Computed values

crystal & symmetry & system & experiment & method & remark & result \\
\hline
NbW3S8 & Imm2, No. 44 & -3% (010) biaxial strain & - & DFT (LDA) & - & electronic DOS in a window of about ±0.4 eV centered on the Fermi energy 0.284 states/eV per atom \\
Bi4PO4Br & C2/m, No. 12 & - & - & SevenNet-0 (machine-learned potential) & - & bulk elastic modulus 67 GPa \\
cubic Ag2O & Pn-3m & - & highest zone-centre phonon 540 cm⁻¹ (powder, 300 K, far-infrared absorption) & PET-MAD-S 1.6 (machine-learned potential) & without LO-TO splitting & top zone-centre optical mode 542 cm^-1 \\
BaPbZr2O6 & Pmm2, No. 25 & uniaxially strained by +1% along [001] & - & PBE0@PBE & - & theoretical lowest direct band-gap energy E_dir 5.773 eV \\
NiCoB2 & Pmn2_1, No. 31 & - & - & MACE-MPA-0 (machine-learned potential) & - & bulk elastic modulus 264 GPa \\
SnSi3C4 & Pmm2, No. 25 & - & - & PET-MAD-S 1.6 (machine-learned potential) & - & bulk elastic modulus 192 GPa \\
ScBiFe2O6 & R3, No. 146 & - & - & DFT-PBE & doubtful & theoretical Eg 0.9 eV \\
LuY & R-3m & - & - & LDA (VWN) & - & electronic DOS in a window of about ±0.2 eV centered on the Fermi energy 1.379 states/eV per atom; average band velocity magnitude at EF 3.389 10⁵ m/s \\
SnGeO2 & - & freestanding sheet & - & DFT (LDA) & - & CBM depth below vacuum 4.1 eV \\
tungstic oxide (WO3) & Pm-3m, No. 221 & - & formation enthalpy -843 kJ/mol (ReO3 type) & LAK & doubtful: it includes the strain energy of another functional's geometry & E_f -2.3 eV/atom \\
Li4Cu2GeSb & P-4m2 & +3.6% biaxial strain in the (100) plane & - & DFT-PBE & - & theoretical Eg 0.0 eV \\
Bi2Te2S & R-3m, No. 166 & +3.6% (0001) biaxial strain & unstrained Bi2Te2S (R-3m): band gap 0.22 eV (polycrystal, from the Seebeck coefficient against temperature) & PBE+D3(BJ) & - & theoretical Eg 0.0 eV \\